Crystal & Symmetry & Case & Functional & Result & observed \\
\hline
pyrophanite (MnTiO3) & R-3 & - & PBE+U & lattice constant a 5.187 Å; lattice constant c 14.506 Å & a = 5.155, c = 14.18 Å (pyrophanite, ilmenite type, 298 K, X-ray diffraction) \\
rock-salt MgS & Fm3̄m & - & DFT (PBEsol) & isotropic shear modulus 54.8 GPa; isotropic Young's modulus 133 GPa; isotropic Poisson's ratio 0.216; elastic constant C11 153 GPa; elastic constant C12 40.9 GPa; elastic constant C13 40.9 GPa & - \\
thio-LISICON Li₄GeS₄ & - & - & BLYP & computed least direct gap 2.45 eV & band gap 4.13 eV (orthorhombic) \\
zircon-type LuVO4 & I41/amd & on the r2SCAN structure & B3LYP & computed least direct gap 4.76 eV & optical gap 3.76 eV (at an unstated temperature, by optical absorption, on a single crystal) \\
NiSO₄·H₂O & C2/c & - & r2SCAN+rVV10 & volume 9.3 Å³ per atom & volume 9.52 Å³/atom (273 K, diffraction) \\
BaCuB2O5 & C2 & - & r2SCAN+U & volume 13.2 Å³ per atom & volume 13.04 Å³/atom (diffraction) \\
Mg2Si & Fm-3m & - & B3LYP & static permittivity 21.8 & static permittivity 18.8 \\
NaLuS₂ & R3̄m & - & DFT (PBE) & lattice constant a 3.909 Å; lattice constant c 20.066 Å & a = 3.885, c = 19.87 Å (α-NaFeO2 type, X-ray diffraction) \\
body-centered cubic Rb & - & - & DFT-LDA & lattice constant a 5.377 Å & a = 5.705 Å (bcc, 293 K) \\
brucite Mg(OH)2 & P-3m1 & - & r2SCAN+D4 & isotropic shear modulus 44.3 GPa; isotropic Young's modulus 106 GPa; isotropic Poisson's ratio 0.197; elastic constant C11 176 GPa; elastic constant C12 49.3 GPa; elastic constant C13 15.3 GPa & shear modulus 33.4 GPa (Brillouin elastic constants), C11 156.7 GPa (brucite, trigonal, single crystal, 300 K, Brillouin scattering), C12 44.4 GPa (brucite (CdI2-type, trigonal), single crystal, 300 K, Brillouin spectroscopy), C13 12 GPa (brucite, trigonal, single crystal, 300 K, Brillouin scattering) \\
Y₃Sc₂Al₃O₁₂ & Ia3̄d & - & MS2 & volume 11.7 Å³ per atom & volume 11.55 Å³/atom (diffraction) \\
Mg3Cd & P63/mmc & - & rev-vdW-DF2 & longitudinal speed of sound 4.34 km/s; transverse speed of sound 2.35 km/s; Debye temperature 281 K & Debye temperature 290 K (calorimetric, low-temperature limit) \\